Within DFT (r2SCAN), sodium lithium barium fluoride (NaLi2Ba3F9) [P63/mmc] is found to have a V/N of 13.3 A^3/atom.
Pb2MnO6As [P21/m] was studied in r²SCAN+rVV10, where its V/N equals 14.6 A^3/atom.
Within DFT (r2SCAN), Ni6InSn intermetallic [P-6m2] is found to have a V/N of 12.6 A^3/atom.
When Fe2Sr3O7 (P4/mmm) is measured, the volume is 12.60 Å³/atom (diffraction). Ruddlesden-Popper Fe2Sr3O7 was studied in DFT (r2SCAN), where its V/N equals 12.3 A^3/atom.
Within r²SCAN+rVV10, LiRb5C36F6 [Pm] is found to have a V/N of 12.0 A^3/atom.
Experimentally, LiO2 (Fm-3m) has a volume of 8.59 Å³/atom (diffraction). lithium oxide (LiO2) [P21212] (no spin) was studied in r²SCAN+rVV10, where its V/N equals 8.4 A^3/atom.
Within DFT-PBE, LaAsO3 [P21/m] is found to have a V/N of 14.5 A^3/atom.
Be5P4N10 [Cm] was studied in DFT-PBE, where its V/N equals 8.5 A^3/atom.
Measurements on TaC (Fm-3m) find a volume of 11.04 Å³/atom (diffraction). Within DFT (r2SCAN), tantalum carbide (TaC) [P63/mmc] is found to have a V/N of 11.2 A^3/atom.
Within DFT-PBE, Ni3Si3Se2S [Pmn21] is found to have a V/N of 15.6 A^3/atom.
LiBa2Mg3 [P63/mmc] was studied in DFT (r2SCAN), where its V/N equals 34.1 A^3/atom.
manganese rhodium selenide (Mn2RhSe4) [Imma] was studied in r²SCAN+rVV10, where its V/N equals 21.1 A^3/atom.